Formula	Space group	System	Functional	Lowest direct r2SCAN+G0W0 bandgap [eV]	Energy difference between the lowest direct and fundamental quasiparticle gaps (G₀W₀, r²SCAN starting point) [eV]	measured
AuScP2Se6	P-31c, #163	start: r²SCAN	G₀W₀@r²SCAN	2.15	0.04	-
tetragonal bismuth oxide iodide	-	start: r²SCAN	G₀W₀@r²SCAN	3.04	0.27	smallest direct gap 1.94 eV (298 K, optical absorption)
LiGe2N3	Cmc21, #36	start: r²SCAN	G₀W₀@r²SCAN	4.78	0.00	band gap 4.16 eV
sodium germanate (Na2GeO3)	Cmc21, #36	start: r²SCAN	G₀W₀@r²SCAN	6.58	0.25	-
LiBS2O8	C2, #5	-	G₀W₀@r²SCAN	11.01	0.33	-
Th3Pt3Bi4	I-43d, #220	start: r²SCAN	G₀W₀@r²SCAN	1.02	0.03	-
double perovskite Ba2LuNbO6	-	start: r²SCAN	G₀W₀@r²SCAN	4.87	0.00	-
BaGa2SiSe6	P1	-	G₀W₀@r²SCAN	3.75	0.18	BaGa2SiSe6 (trigonal, R3): band gap 2.88 eV
BaB2O4	Aea2	start: r²SCAN	G₀W₀@r²SCAN	7.69	0.07	-
AgPa(BO3)2	R-3, #148	start: r²SCAN	G₀W₀@r²SCAN	5.61	0.12	-
AgCoP2Se6	C2/c, #15	-	G₀W₀@r²SCAN	1.59	0.05	-
LiH2PO4	C2	-	G₀W₀@r²SCAN	9.81	0.56	-
Li3CaVN3	C2/m	start: r²SCAN	G₀W₀@r²SCAN	0.92	0.00	-
zinc disulfate (ZnS2O7)	P21/c, #14	start: r²SCAN	G₀W₀@r²SCAN	8.78	0.00	-
TlLuTeSe	P21/m, #11	start: r²SCAN	G₀W₀@r²SCAN	2.36	0.29	-
WMoSe2S2	P-6m2, #187	-	G₀W₀@r²SCAN	1.45	0.19	WMoSe2S2 (alloy, P63/mmc): optical gap 1.74 eV (nanostructure, UV-Vis absorbance)